Simulation summary

We ran r²SCAN+rVV10 on Cd$_5$S$_2$Se$_2$Te (Imm2, No. 44) and found that its formation energy from the elements is -0.71 eV/atom.
We ran r2SCAN on Y$_2$Cs$_2$S$_3$Te (P3m1, No. 156) (-4.5% biaxial strain in the (0001) plane) and found that its minimum optical phonon frequency ω$_{min}$ at the Γ point (imaginary modes negative) is 39.48 cm⁻¹, its relative permittivity ε$_r$ (electronic contribution, averaged over directions) is 5.475 and its direction-averaged n(0) is 2.340.
When L12 Rh$_3$Ta (+1.2% uniaxial strain along [001]) is calculated with TM, the cell volume per atom is 14.5 Å³ per atom. In experiments on unstrained Rh3Ta (Pm-3m), the volume is 14.38 Å³/atom (diffraction).
When ordered W$_{1.5}$Mo$_{0.5}$Ru (Cmmm, No. 65) is calculated with r2SCAN, the formation energy from the elements is 0.19 eV/atom.
We ran r2SCAN on Cu2STe (P-4m2) (+0.8% biaxial strain in the (100) plane) and found that its cell volume per atom is 20.8 Å³ per atom.
When MgSe2 (Pnnm) is calculated with PBEsol, the calculated lowest direct band-gap energy E$_{dir}$ is 1.151 eV.
We ran optB86b-vdW on Y3Bi5O4 (C2) and found that its N(E) within ~0.4 eV of E$_F$ is 0.350 states/eV per atom.
When CuPt-type In$_{0.5}$Al$_{0.5}$P (-3% biaxial strain in the (0001) plane, other dimensions held) is calculated with DSH, the calculated VBM–CBM gap is 1.83 eV. In the lab, In0.5Al0.5P (zincblende random alloy, F-43m) shows a smallest direct gap of 2.6 eV (film, low-temperature optical absorption).
When Be5SSe4 (R3m) is calculated with r²SCAN+D3(BJ)-ATM+SOC, the formation energy from the elements is -0.99 eV/atom.
When ZnHg$_2$CdS$_4$ (P3m1, No. 156) is calculated with PBEsol, the second-order elastic constant C$_{33}$ is 111.6 GPa, the second-order elastic constant C$_{44}$ is 16.29 GPa, the Poisson's ratio from the Hill-averaged bulk and shear moduli is 0.365, the polycrystalline longitudinal sound velocity is 3.754 km s⁻¹, the transverse elastic wave velocity in the polycrystal is 1.730 km s⁻¹ and the Debye characteristic temperature from elastic data is 202.2 K.
When PdPt (P$\bar{6}$m2, No. 187) is calculated with rev-vdW-DF2, the formation energy from the elements is 0.02 eV/atom.
We ran PBEsol on PbTl$_2$I$_4$ (C2/m, No. 12) and found that its direction-averaged hole mass m$_h$ (harmonic mean) is 0.354 mₑ, its modulus of rigidity (Hill average) is 6.81 GPa, its VRH-averaged elastic modulus E is 17.27 GPa, its Poisson's ratio from the Hill-averaged bulk and shear moduli is 0.269 and its polycrystalline longitudinal sound velocity is 1.816 km s⁻¹.
We ran r2SCAN on Zr$_5$HfN$_6$ (P4/mmm, No. 123) (remark: doubtful: differences from other cells or methods may come from unequal k-meshes, smearings or other settings) and found that its electron-phonon resistivity at 300 K is 17.3 μΩ·cm.
When Ti2SnO6 (Ima2) is calculated with PBEsol (remark: doubtful: two programs disagree under PBEsol), the cell volume per atom is 19.5 Å³ per atom.
When Cd$_4$MgSeTe$_4$ (Imm2, No. 44) is calculated with PET-OMat-S (machine-learned potential), the cell volume per atom is 34.6 Å³ per atom.
We ran PET-OMat-S (machine-learned potential) on Ge4Si3C (Pm) (-1.2% biaxial strain in the (100) plane) and found that its energy relative to the unstrained structure is 3.211 meV/atom and its average in-plane stress (tensile positive) is -2.225 GPa.
When LaNiCu2 (R-3m) is calculated with optB86b-vdW, the N(E) within ~0.2 eV of E$_F$ is 0.867 states/eV per atom and the mean magnitude of the group velocity on the Fermi surface is 2.911 10⁵ m/s.
We ran r2SCAN on TaRbF$_6$ (Fm$\bar{3}$m, No. 225) and found that its cell volume per atom is 26.3 Å³ per atom.
When Ba$_3$SiO$_5$ (P$\bar{4}$3m, No. 215) is calculated with HSE06, the cell volume per atom is 18.3 Å³ per atom. As measured, Ba3SiO5 (I4/mcm) has a volume of 16.62 Å³/atom (diffraction).
When PdSrF$_6$ (Fm$\bar{3}$m, No. 225) (+2% biaxial strain in the (001) plane) is calculated with HSEsol, the cell volume per atom is 20.0 Å³ per atom.
We ran PBEsol on AgBiO2 (P21/m) and found that its static dielectric constant is 22.9.
When MgCd3Sn2O8 (R-3m) is calculated with HSE06, the calculated lowest direct band-gap energy E$_{dir}$ is 2.090 eV.
When Cs₄TeSeS₄ (Cm) is calculated with r2SCAN, the minimum optical phonon frequency ω$_{min}$ at the Γ point (imaginary modes negative) is 29.90 cm⁻¹.
When SnCu$_5$ (C2/m, No. 12) is calculated with PET-OMat-S (machine-learned potential), the cell volume per atom is 13.6 Å³ per atom.